First-principles data

1. orthorhombic tridymite (silicon(IV) oxide) (C222₁): HISS computed smallest direct gap 8.405 eV; vs experiment: SiO2 (P42/mnm): optical gap 8.75 eV (single crystal, 290 K, optical absorption threshold)
2. Ti5Zn (P4/mmm): r²SCAN phonon-limited resistivity at 300 K 78.7 μΩ cm
3. VTiSn2C4 (P3m1): GGA-PBEsol formation energy 0.51 eV per atom
4. Cs3AuC4N4 (R3c): r²SCAN density 3.817 g/cm³, mean distance to the nearest neighbour 1.755 Å, lattice constant a 10.43 Å, lattice constant c 19.40 Å, mean distance from the Cs site to its 8 nearest neighbours 3.370 Å